DFT results

| Compound | Symmetry | System | Method | Remark | Maximum zone-center phonon frequency (no LO-TO splitting) [cm-1] | experimental value |
|---|---|---|---|---|---|---|
| W<sub>2</sub>MoO<sub>9</sub> | Cmmm | - | PET-OMat-S (machine-learned potential) | without LO-TO splitting | 935 | - |
| NbMnCoAl | F-43m | - | LDA | without LO-TO splitting | 345 | - |
| rock-salt VC | Fm-3m | - | GFN1-xTB (tight binding) | without LO-TO splitting | 434 | - |
| W<sub>2</sub>CrO<sub>9</sub> | Cmmm | - | PET-OMat-S (machine-learned potential) | without LO-TO splitting | 871 | - |
| ordered RuGe<sub>0.5</sub>Si<sub>0.5</sub> | P2<sub>1</sub> | (001)-plane biaxial strain: +0.5% | PET-OMat-S (machine-learned potential) | without LO-TO splitting | 408 | - |
| GeZr<sub>2</sub>O<sub>6</sub> | C222 | - | rigid-ion Morse (force field) | without LO-TO splitting | 1044 | - |
| ZrN | Fm-3m | in the unit cell of TiN | PBE | without LO-TO splitting | 710 | - |
| Nb<sub>2</sub>S<sub>5</sub> | I4/mmm | - | SevenNet-0 (machine-learned potential) | without LO-TO splitting | 489 | - |
| Ti<sub>2</sub>N<sub>2</sub>O | Cmc2<sub>1</sub> | - | MACE-MPA-0+D3(BJ) (machine-learned potential) | without LO-TO splitting | 750 | - |
| In2PCl | Pmn21 | - | PBE | without LO-TO splitting | 272 | - |
| NbSe<sub>2</sub> | - | 2D slab, in the unit cell of NbS<sub>2</sub> | PET-OMAD-S (machine-learned potential) | without LO-TO splitting | 317 | - |
| NaBiO3 | R3c | - | MACE-MPA-0 (machine-learned potential) | without LO-TO splitting | 648 | - |
| ordered Hf<sub>0.5</sub>Ti<sub>0.5</sub>N | P-6m2 | - | PET-MAD-S 1.6 (machine-learned potential) | without LO-TO splitting | 681 | - |
| chalcopyrite AgInSe2 | I-42d | +2% biaxial strain in the (001) plane, other dimensions held | LDA | without LO-TO splitting | 198 | unstrained AgInSe2 (I-42d): highest zone-centre phonon 219 cm⁻¹ (single crystal, polarised far-infrared reflectivity at room temperature) |
| K<sub>2</sub>TiAs<sub>2</sub> | Ibam | - | r2SCAN | without LO-TO splitting | 377 | - |
| ordered YSc<sub>0.5</sub>In<sub>0.5</sub>N<sub>2</sub> | R3m | - | PET-OMat-S+D3(BJ) (machine-learned potential) | without LO-TO splitting | 592 | - |